GeSSe, atomically thin sheet, -1.5% biaxial strain in its plane by HSE06 (remark: doubtful: the k-mesh, or the interpolation on it, may be too coarse) -> calculated minimum direct band gap 1.338 eV
AlGa3P4 (P-43m), -1.2% biaxial strain in the (001) plane by GW (G0W0@PBEsol) -> calculated minimum direct band gap 1.964 eV
YPbPO (P4/mmm) by MACE-MPA-0 (machine-learned potential) -> c44 24.27 GPa, Poisson's ratio (Hill) 0.323, speed of sound (longitudinal, polycrystalline) 4.596 km/s, shear sound speed (polycrystalline) 2.352 km/s, Debye temperature from elastic wave velocities 287.0 K
molybdenum nitride (MoN) (P6_3/mmc, no. 194), -2% biaxial strain in the (0001) plane by revPBE -> average volume per atom 9.9 Å3/atom [experiment: unstrained MoN (P63mc): volume 10.01 Å³/atom (diffraction)]
LiF2H (R-3m), +2% biaxial strain in the (0001) plane by PBE -> minimum optical phonon frequency ω_min at the Γ point (imaginary modes negative) 147.4 cm⁻¹, ⟨ε_∞⟩ 1.881, orientationally averaged refractive index in the long-wavelength limit 1.372, optical anisotropy Δn (n_e − n_o) 0.097 [experiment: unstrained LiF2H (R-3m): refractive index 1.319 (at 589 nm, middle principal value)]
CsCl-type ZnY by CHGNet 0.3.0 (machine-learned potential) -> Hill shear modulus 10.21 GPa, E_VRH 28.81 GPa, c11 65.29 GPa, c12 48.48 GPa, c44 11.63 GPa, Poisson's ratio (Hill) 0.411 [experiment: C11 99.7 GPa (single crystal, single-crystal measurement), C12 46.5 GPa (single crystal, single-crystal measurement), C44 47.3 GPa (single crystal, single-crystal measurement)]
W3MoO12 (P4), -3% biaxial strain in the (100) plane, other dimensions held by PBE0@PBE -> calculated energy gap 3.08 eV
FeSi-type RuSi (P2_13, no. 198), +1.5% uniaxial strain along [111] by WC -> calculated minimum direct band gap 0.300 eV [experiment: unstrained RuSi (P213): band gap 0.26 eV (electrical transport)]
GeSe, atomically thin sheet, +2.4% uniaxial strain along a shortest lattice vector by HSEsol (remark: doubtful: the k-points may have missed a band edge, or a crossing of bands) -> calculated minimum direct band gap 1.318 eV
ordered Si0.5Ge0.5 (P3m1, no. 156), at 1 GPa by PBE (remark: without LO-TO splitting) -> maximum zone-center phonon frequency (no LO-TO splitting) 471 cm⁻¹ [experiment: Si0.5Ge0.5 (diamond-type random alloy, Fd-3m): highest zone-centre phonon 490 cm⁻¹ (film, 300 K, Raman scattering)]
intermetallic TiWRuCu (P4mm, no. 99) by PET-OMat-S (machine-learned potential) -> minimum optical phonon frequency ω_min at the Γ point (imaginary modes negative) 128.8 cm⁻¹
GaInPSb (Pmm2, no. 25), -1.6% biaxial strain in the (001) plane by PET-OMAD-S+D3(BJ) (machine-learned potential) (remark: without LO-TO splitting) -> maximum zone-center phonon frequency (no LO-TO splitting) 320 cm⁻¹
titanium vanadium silicide (Ti3V2Si3) (P6_3/mcm, no. 193), +1.5% biaxial strain in the (10-10) plane by PW91 -> average DOS within approximately ±0.4 eV of the Fermi level 0.702 states/eV per atom
gallium selenide (GaSe), atomically thin sheet, +1.6% biaxial strain in its plane by PBE+D4 -> conduction band minimum below the vacuum level 4.01 eV
iron selenide (FeSe), atomically thin sheet, -1% uniaxial strain along a shortest lattice vector by PW91 (remark: doubtful) -> average DOS within approximately ±0.2 eV of the Fermi level 0.720 states/eV per atom
β-Y2Si2O7 (C2/m, no. 12) by PBEsol -> unit-cell parameter a 6.855 Å, lattice constant b 8.965 Å, unit cell dimension c 4.736 Å, theoretical density 4.034 g/cm3, mean NN distance 1.744 Å, lattice angle β of the conventional cell 101.8 ° [experiment: a = 6.9, b = 8.98, c = 4.72 Å (on the paper's own axes), density 4.05 g/cm³ (keiviite, monoclinic, thortveitite group)]
barium cadmium oxide (Ba4CdO5) (I4/mmm, no. 139) by SevenNet-0+D3(BJ) (machine-learned potential) -> formation energy -2.32 eV atom⁻¹
Al3Sb2P (Cmc21) by SCAN (remark: doubtful: it includes the strain energy of another functional's geometry) -> formation energy -0.36 eV atom⁻¹
VWS3Te (P3m1, no. 156) by PBE+D3(BJ) -> magnetization M 0.11 μB/atom
Ni2Pt2Co2RuMn (P4/mmm, no. 123), -2.4% biaxial strain in the (001) plane by r2SCAN -> magnetization M 1.32 μB/atom
C (R-3, no. 148) by PBE -> average volume per atom 5.6 Å3/atom [experiment: C (Fd-3m): volume 5.67 Å³/atom (283 K, diffraction)]
wurtzite GaN (P63mc), on the lattice of AlN by LDA -> minimum optical phonon frequency ω_min at the Γ point (imaginary modes negative) 134.0 cm⁻¹, ⟨ε_∞⟩ 5.361, orientationally averaged refractive index in the long-wavelength limit 2.315, optical anisotropy Δn (n_e − n_o) 0.019 [experiment: unstrained GaN (P63mc): electronic permittivity 5.47; unstrained GaN (wurtzite, P63mc): refractive index 2.29 (at 1240 nm)]
magnesium cadmium sulfide (MgCd5S6) (P3m1, no. 156) by r2SCAN (remark: without LO-TO splitting) -> maximum zone-center phonon frequency (no LO-TO splitting) 369 cm⁻¹
MoWS3Se (P3m1, no. 156), -1.5% biaxial strain in the (0001) plane by LDA -> calculated minimum direct band gap 1.351 eV